{"formula": "Ti4GeSi7", "sg": "C2, no. 5", "case": "uniaxially strained by -3% along [001]", "xc": "GGA-PBEsol", "density of states within about 0.4 eV of the Fermi level [states/eV per atom]": 0.326, "energy relative to the unstrained cell [meV/atom]": 16.89, "uniaxial stress, positive in tension [GPa]": -12.98}
{"formula": "Pt4S3Se3Te2", "sg": "Pm, no. 6", "xc": "PBE+D3(BJ)", "formation energy [eV per atom]": -0.30}
{"formula": "GdAu4Si2", "sg": "P42/mmc", "xc": "PBE+U", "volume [Å³ per atom]": 18.7}
{"formula": "AlIn2As3", "sg": "P3m1, no. 156", "xc": "B3LYP", "theoretical band gap [eV]": 1.30}
{"formula": "NiPtK4", "sg": "R-3m, no. 166", "xc": "GGA-PBEsol", "remark": "doubtful", "density of states within about 0.2 eV of the Fermi level [states/eV per atom]": 0.725}
{"formula": "MgSnO2", "sg": "P4mm, no. 99", "xc": "r2SCAN+D3(BJ)", "formation energy [eV per atom]": -1.96}
{"formula": "BiSb3SeTe5", "sg": "R3m, no. 160", "xc": "DFT-LDA", "remark": "doubtful: it includes the strain energy of another functional's geometry", "formation energy [eV per atom]": -0.15}
{"formula": "TiHfSrBaO6", "sg": "F-43m, no. 216", "case": "-1.6% equibiaxial strain in (001)", "xc": "GGA-PBEsol", "volume [Å³ per atom]": 12.9}
{"formula": "WSeO6", "sg": "P4/mmm", "xc": "GGA-PBE", "density of states within about 0.2 eV of the Fermi level [states/eV per atom]": 0.521}
{"formula": "Sc2SeTe2", "case": "sheet", "xc": "SevenNet-l3i5 (machine-learned potential)", "mean in-plane Young's modulus of the sheet [N/m]": 55.02}
{"formula": "MoSe2", "case": "sheet", "xc": "GGA-PBEsol", "mean distance to the nearest neighbour [Å]": 2.537, "height between the outermost atoms [Å]": 3.457, "lattice constant a [Å]": 3.217, "mean distance from the Mo site to its 6 nearest neighbours [Å]": 2.537}
{"formula": "Pb2SSe", "sg": "P3m1, no. 156", "xc": "PBEsol+U", "volume [Å³ per atom]": 33.1}
{"formula": "LuY2LaO6", "sg": "P3m1, no. 156", "case": "uniaxially strained by +1.5% along [0001]", "xc": "SevenNet-0+D3(BJ) (machine-learned potential)", "volume [Å³ per atom]": 14.0}
{"formula": "open-framework Si (Si24)", "sg": "Cmcm", "case": "-1.5% biaxial strain in the (100) plane", "xc": "HSE06@PBE", "theoretical smallest direct gap [eV]": 0.999, "expt.": "unstrained Si (Cmcm): smallest direct gap = 1.39 eV (powder, optical absorption edge)"}
{"formula": "CuPt-ordered InGaAs2", "sg": "R3m", "xc": "PET-OMat-S (machine-learned potential)", "formation energy [eV per atom]": -0.26}
{"formula": "Co2RhRu", "sg": "Cmmm, no. 65", "case": "+1.6% equibiaxial strain in (001)", "xc": "r2SCAN+rVV10", "density of states within about 0.2 eV of the Fermi level [states/eV per atom]": 0.983, "mean Fermi velocity [10⁵ m/s]": 3.390, "spin polarisation near the Fermi level [%]": -21.69, "largest spin moment on one atom [μB]": 2.095}
{"formula": "Ti2S3Se", "case": "two-dimensional (2D) nanosheet, uniaxial ε = +2% along the shortest lattice translation", "xc": "DFT-LDA", "transverse strain in the plane [%]": -0.684}
{"formula": "Ge5Si11", "sg": "Pm, no. 6", "xc": "r2SCAN meta-GGA", "volume [Å³ per atom]": 20.9}
{"formula": "AlCrO2Cl2", "sg": "Pmm2, no. 25", "case": "uniaxially strained by -1.5% along [010]", "xc": "GGA-PBE", "magnetic moment [μB per atom]": 0.50}
{"formula": "L11 PtCo", "sg": "R-3m, no. 166", "xc": "GGA-PBEsol", "volume [Å³ per atom]": 13.0, "expt.": "PtCo (P4/mmm): volume = 13.34 Å³/atom (diffraction)"}
{"formula": "TiCo2", "sg": "P63/mmc", "xc": "r2SCAN meta-GGA", "remark": "doubtful", "density of states within about 0.4 eV of the Fermi level [states/eV per atom]": 1.125, "spin polarisation near the Fermi level [%]": -42.74, "largest spin moment on one atom [μB]": 1.423}
{"formula": "V2AgLiCs4O8", "sg": "Cm, no. 8", "case": "uniaxially strained by +1.5% along [100]", "xc": "GGA-PBEsol", "lattice constant a [Å]": 12.55, "lattice constant b [Å]": 5.992, "lattice constant c [Å]": 8.263, "density [g/cm³]": 4.683, "mean distance to the nearest neighbour [Å]": 2.083, "shortest distance from Li to its first shell of neighbours [Å]": 1.934}
{"formula": "PtFeB2", "sg": "I-4m2, no. 119", "xc": "SCAN", "magnetic moment [μB per atom]": 0.31}
{"formula": "GeBi2Se2Te2", "sg": "Pmm2, no. 25", "xc": "GGA-PBE", "formation energy [eV per atom]": -0.13}